Simulation summary

Ga2AsI in Cm / LDA (remark: doubtful: it includes the strain energy of another functional's geometry) / E_f: -0.22 eV/atom
ordered Hf0.25Zr0.75O2 in Amm2 / PBEsol / a-axis length: 3.580 angstrom / b-axis lattice constant: 7.158 angstrom / lattice constant c: 10.34 angstrom
ordered Sn0.125Si0.375Ge0.5 in P-43m, Sb on the Sn site (Sb_{Sn}), 1 in 4 / r2SCAN / a-axis length: 5.684 angstrom / mean dopant–neighbour distance over the 4 closest atoms: 2.619 angstrom / lattice volume change on a per-atom basis: -0.138 %
CdPbS2 in Pmn2_1 / PBEsol / E_f: -0.49 eV/atom
Hf2TaNbC4 in P4/mmm, (110) surface, 11.4 Å film / RPBE (remark: doubtful) / N(E) within ~0.2 eV of EF: 0.284 states/eV per atom
ordered GaSe0.5S0.5 in P6_3mc, freestanding sheet, 1 layer / PET-OMat-S+D3(BJ) (machine-learned potential) / energy of cleavage: 0.30 J m-2
AgCuS (silver copper sulfide) in Pnma, Cd on the Cu site (Cd_{Cu}), 1 in 8 / PBEsol+D3 (remark: doubtful: it includes the strain energy of another functional's geometry) / substitution energy: 0.89 eV
Ga6SSe2Te3, freestanding sheet / LDA (remark: doubtful) / electron affinity χ: 4.31 eV
TiAl3 (titanium trialuminide) in C2/m, neutral missing Al atom (V_{Al}) (next to 12 Al), 24-atom cell, Ti-rich / PBE (remark: doubtful: it includes the strain energy of another functional's geometry) / formation energy: 0.59 eV
CGeSi2 in P3m1, Sb on the Ge site (Sb_{Ge}), 1 in 9 / PBEsol / N(E) within ~0.4 eV of EF: 0.265 states/eV per atom
Mn2NiPd in I4/mmm / PET-OMat-S (machine-learned potential) (remark: not the ground state) / polycrystalline shear modulus in the Voigt-Reuss-Hill approximation: 44.47 GPa / E_VRH: 120.2 GPa / highest Gamma-point phonon wavenumber of the calculated cell: 227.7 cm-1 / νH: 0.351 / longitudinal sound speed in the polycrystalline material: 4.834 km/s / isotropic aggregate VS: 2.314 km/s
Pt2Mo-type Ni2V in Immm, (100) facet, 6.3 Å film / PBE / work function Φ: 4.40 eV
ordered Ga0.5Al0.5N in P4/mmm, (110) facet, 8.3 Å film / PBEsol / avg. NN distance rNN: 2.042 angstrom / distance between the top and bottom atomic planes of the slab: 6.360 angstrom / closest atom–atom distance: 1.988 angstrom
Ge3Si2Sn in P3m1, neutral Sn on the Ge site (Sn_{Ge}) (site 1 of 6), 48-atom cell, from the pure elements / PET-OMat-S (machine-learned potential) / formation energy: 0.20 eV
α-germanium selenide, freestanding sheet, 1 layer / LDA / ionisation energy: 4.96 eV; vs experiment: GeSe (orthorhombic layered, Pnma): ionisation energy = 5.48 eV (XPS)
N8Pb3Si3 in C2, S on the N site (S_{N}) (site 1 of 4), 12.5% S / PBEsol / N(E) within ~0.4 eV of EF: 0.202 states/eV per atom
HgLiTe in Pnma / PET-OMAD-S (machine-learned potential) / E_f: -0.45 eV/atom
Hf4S2Se8Ti in P3m1, neutral missing Se atom (V_{Se}) (site 3 of 8), 45-atom cell, from the pure elements / r2SCAN+D3(BJ) / formation energy: 4.09 eV
CdI2-type magnesium bromide, freestanding sheet, 4 layers / PET-OMat-S+D3(BJ) (machine-learned potential) / energy of cleavage: 0.22 J m-2
Nb2CN in P3m1 / PBEsol / N(E) within ~0.2 eV of EF: 0.684 states/eV per atom
ScZnAlO4 in R3m, (11-20) surface, 6.4 Å film / PBE / theoretical electronic band gap: 3.34 eV
ordered MoTe1.5S0.5 in Cm, freestanding sheet, 3 layers / LDA / theoretical electronic band gap: 0.26 eV
ordered Mg0.8Zn0.2O in C2/m, (100) facet, 12.9 Å film / PBEsol / ionisation energy: 4.32 eV
zincblende gallium bismuthide in F-43m, (110) facet, 4.6 Å film / WC / theoretical electronic band gap: 0.69 eV